[MACE-MPA-0 (machine-learned potential)] Si2CO6 [C222]: formation energy = -2.22 eV/atom
[SevenNet-0 (machine-learned potential)] MnBi2SnO6 [Cm] (remark: without LO-TO splitting): maximum zone-center phonon frequency (no LO-TO splitting) = 585 1/cm
[HSE06@PBE] CdZnSeTe [Pm], biaxial ε_∥ = -2%, (001) plane: calculated min. direct gap = 1.345 eV
[r²SCAN] Cs₃YBr₆ [Fm3̄m], at 6 GPa: length of lattice vector a = 11.39 Å, calculated density = 4.343 g/cm3, mean nearest-neighbour (NN) spacing = 2.970 Å, d_min(Cs–first shell) = 3.040 Å, maximum distance from Cs to its first-shell neighbors = 4.033 Å, change in cell volume = -20.86 %
[r²SCAN] TaNb₃VN₅ [Cm], biaxial ε_∥ = -3.6%, (001) plane: maximum distance from Nb to its first-shell neighbors = 2.317 Å, strain component in the direction normal to (001) = 2.334 %
[SevenNet-0 (machine-learned potential)] GeSi₂ [P3̄m1], biaxial ε_∥ = +2%, (0001) plane: strain energy = 7.579 meV/atom, average of the two in-plane principal stresses (tension taken as positive) = 2.776 GPa
[PET-OMat-S (machine-learned potential)] GaVC₂ [P3m1]: bulk modulus = 156 GPa
[vdW-DF-cx] 2H-TaS₂ [P6₃/mmc] (remark: doubtful: it includes the strain energy of another functional's geometry): formation energy = -1.21 eV/atom [measured: formation enthalpy = -354 kJ/mol (powder, Kubaschewski's thermochemical tables)]
[SevenNet-l3i5 (machine-learned potential)] CdPbO3 [R32]: bulk modulus = 113 GPa
[HSE] SrZn₂P₂ [P3̄m1]: calculated min. direct gap = 1.813 eV [measured: smallest direct gap = 1.89 eV (powder, diffuse reflectance)]
[PET-OMAD-S (machine-learned potential)] Hf₂TiMoN₄ [R3m], biaxial ε_∥ = +2.25%, (112̄0) plane: strain energy = 12.56 meV/atom, average of the two in-plane principal stresses (tension taken as positive) = 8.501 GPa
[PBE+D3] Al4P2AsSb [P-42m], -3.6% uniaxial strain along [110], other dimensions held: strain energy = 13.26 meV/atom, uniaxial stress σ (positive in tension) = -5.105 GPa
[GGA-PBE] PdCo₂NiO₄ [P2/m], biaxial ε_∥ = -2.25%, (100) plane: maximum distance from O to its first-shell neighbors = 1.955 Å, strain component in the direction normal to (100) = 2.209 %
[r²SCAN] Co₃Au₃Sn₂ [R3m]: average DOS within approximately ±0.2 eV of the Fermi level = 0.579 states/eV per atom, spin polarisation of the electronic states near the Fermi level = -48.23 %, max. atomic spin moment m_s = 1.886 μ_B
[GGA-PBEsol] K₅AgTe₃ [P6̄2m] (remark: without LO-TO splitting): maximum zone-center phonon frequency (no LO-TO splitting) = 146 1/cm
[r²SCAN] HfMo₂CN₂ [P3m1]: atomic volume = 10.8 Å³/atom
[GGA-PBEsol] ordered Ge₀.₅Si₂.₅N₄ [R3̄m], -3% biaxial strain in (0001), no Poisson relaxation: strain energy = 41.55 meV/atom, average of the two in-plane principal stresses (tension taken as positive) = -27.31 GPa
[r²SCAN] WS₂ [Fd3̄m], same cell size and shape as SnS₂ (remark: doubtful): average DOS within approximately ±0.4 eV of the Fermi level = 1.097 states/eV per atom
[r²SCAN] Ti₃CoNi₄Si₄ [Pm]: average DOS within approximately ±0.4 eV of the Fermi level = 0.673 states/eV per atom
[GW (G0W0 from PBE)] ordered Hf₀.₅Zr₀.₅O₂ [I4̄m2]: calculated min. direct gap = 6.148 eV
[GGA-PBEsol] SbBN₂ [R3m], biaxial ε_∥ = -2.4%, (0001) plane: strain component in the direction normal to (0001) = 0.327 %
[PET-OMAD-S (machine-learned potential)] Ga₃In₃As₂Sb₄ [Cm]: bulk modulus = 47 GPa
[PBE+D3(BJ)] GaS [R-3m], +2.4% biaxial strain in the (0001) plane, other dimensions held: direction-averaged hole mass m_h (harmonic mean) = 0.344 m0, strain energy = 9.379 meV/atom, average of the two in-plane principal stresses (tension taken as positive) = 2.938 GPa
[PBE+U] CsGd₂CuS₄ [Cmcm]: max. atomic spin moment m_s = 6.860 μ_B
[r²SCAN] MgLa₂BiO₆ [R3̄], at 4 GPa: average DOS within approximately ±0.2 eV of the Fermi level = 0.430 states/eV per atom
[r²SCAN] AlBN₂ [Amm2], at 0.5 GPa: calculated band gap = 3.13 eV
[GGA-PBE] antifluorite Na₂S, biaxial ε_∥ = +1%, (001) plane (remark: without LO-TO splitting): maximum zone-center phonon frequency (no LO-TO splitting) = 194 1/cm
[CHGNet 0.3.0 (machine-learned potential)] Sr₂TiMnO₆ [P4/mmm] (remark: not the ground state): bulk modulus = 135 GPa
[GGA-PBEsol] ZrSiO₄ [P4/nbm] (remark: without LO-TO splitting): maximum zone-center phonon frequency (no LO-TO splitting) = 892 1/cm [measured: ZrSiO4 (zircon, tetragonal, I41/amd): highest zone-centre phonon = 1008 cm⁻¹ (Raman spectroscopy)]
[MACE-MPA-0 (machine-learned potential)] KBiZr₂O₆ [P4/mmm]: atomic volume = 14.6 Å³/atom
[PET-OMAD-S (machine-learned potential)] TlInN₂ [Cm]: formation energy = 0.40 eV/atom
[r²SCAN] RhAgCu [P3m1]: calculated band gap = 0.00 eV